First-principles data

Task: estimate the GGA-PBE result for the (11-20) facet of ordered ZnSe0.5Te0.5 [P3m1] (8.4 Å thick).
Answer: ionization potential (IP) 5.54 eV

Q: What does PBE0@PBE give for a sheet of Sb2Se3 (antimony selenide) [Pnma] (thickness 1 layer)?
A: The ionization potential (IP) is 5.83 eV.
In the lab, Sb2Se3 (orthorhombic, Pbnm setting, Pnma) shows an ionisation energy of 5.13 eV ((100) face, XPS valence band edge and secondary electron cut-off).

Q: What does GGA-PBEsol give for the (100) facet of stishovite (silica) (8.4 Å thick)?
A: The ionization potential (IP) is 8.65 eV.
In the lab, SiO2 (amorphous) shows an ionisation energy of 9.4 eV.

Q: What does HSE06@PBE give for a sheet of ZnWO4 (zinc tungstate) [C2/c] (number of layers: 2)?
A: The ionization potential (IP) is 8.91 eV.

Q: What does GGA-PBE give for a sheet of MoSe2 (molybdenum diselenide)?
A: The ionization potential (IP) is 5.32 eV.

Q: What does revTPSS give for a sheet of ordered W0.5Mo0.5Te2 [Pmma] (number of layers: 3)?
A: The ionization potential (IP) is 4.78 eV.

Task: estimate the r²SCAN result for the (110) facet of rock salt barium selenide (13.9 Å thick).
Answer: ionization potential (IP) 4.03 eV
Experimentally, BaSe (cubic, Fm-3m) has an ionisation energy of 4.7 eV (298 K, photoelectric threshold).

Task: estimate the r²SCAN result for the (010) surface of Cs3Rb3Cl3IBr2 [Cmm2] (8.7 Å film).
Answer: ionization potential (IP) 5.36 eV

Task: estimate the HSE03 result for the (110) facet of TlPbI3 (thallium lead iodide) [Cmcm] (13.1 Å thick).
Answer: ionization potential (IP) 6.38 eV

Task: estimate the HSE result for the (10-10) facet of 4H-germanium (hydrogen-terminated film, 6.9 Å thick).
Answer: ionization potential (IP) 4.84 eV

Task: estimate the AM05 result for the (11-20) facet of ordered Mg0.5Cd0.5Se [P3m1] (8.6 Å thick).
Answer: ionization potential (IP) 6.10 eV

Q: What does WC give for the (11-20) facet of ordered In0.6Ga0.4As [Cm] (6.3 Å thick)?
A: The ionization potential (IP) is 4.98 eV.

Task: estimate the DFT-LDA result for a sheet of GeTiO3.
Answer: ionization potential (IP) 5.77 eV

Task: estimate the PBE0@PBE result for the (010) surface of orthorhombic BaCl2 [Pnma] (9.3 Å film).
Answer: ionization potential (IP) 8.05 eV

Q: What does r²SCAN give for the (001) facet of Mg4Zn3O7 [C2/m] (13.4 Å thick)?
A: The ionization potential (IP) is 5.50 eV.

Q: What does GGA-PBE give for the (010) facet of Y2Cl3 (yttrium sesquichloride) [C2/m] (3.8 Å thick)?
A: The ionization potential (IP) is 3.01 eV.

Q: What does DFT-LDA give for the (110) facet of In2Si2O7 (indium disilicate) [C2/m] (10.3 Å thick)?
A: The ionization potential (IP) is 7.61 eV.

Q: What does HSE06@PBE give for a sheet of WSSe [P-3m1] (1 layer) (remark: doubtful)?
A: The ionization potential (IP) is 6.01 eV.

Q: What does DFT-LDA give for the (11-20) surface of YSc2AlN4 [R3m] (8.0 Å film)?
A: The ionization potential (IP) is 3.94 eV.

Q: What does optB88-vdW give for a sheet of ordered W0.5Mo0.5Se2 [Pmmn] (thickness 1 layer)?
A: The ionization potential (IP) is 5.32 eV.

Task: estimate the HSE06@PBE result for a sheet of rhombohedral molybdenum disulfide (number of layers: 3) (remark: doubtful: the step to a band edge, which was taken from another method's bands, may not hold here).
Answer: ionization potential (IP) 5.34 eV
When MoS2 (2H monolayer, P63/mmc) is measured, the ionisation energy is 6.02 eV (monolayer, UPS).

Q: What does PBEsol+D3 give for the (001) facet of CdO (cadmium oxide) [P4_2/mnm] (7.2 Å thick)?
A: The ionization potential (IP) is 5.52 eV.

Task: estimate the GGA-PBEsol result for a (001) film of ordered Zr0.5Ti0.5O2 (thickness ≈ 8 Å, indexed as {001} in the underlying tetragonal cell).
Answer: ionization potential (IP) 6.26 eV

Q: What does PBEsol+D3(BJ) give for a sheet of Tl2O (thallium(I) oxide) [R-3m] (number of layers: 4)?
A: The ionization potential (IP) is 4.50 eV.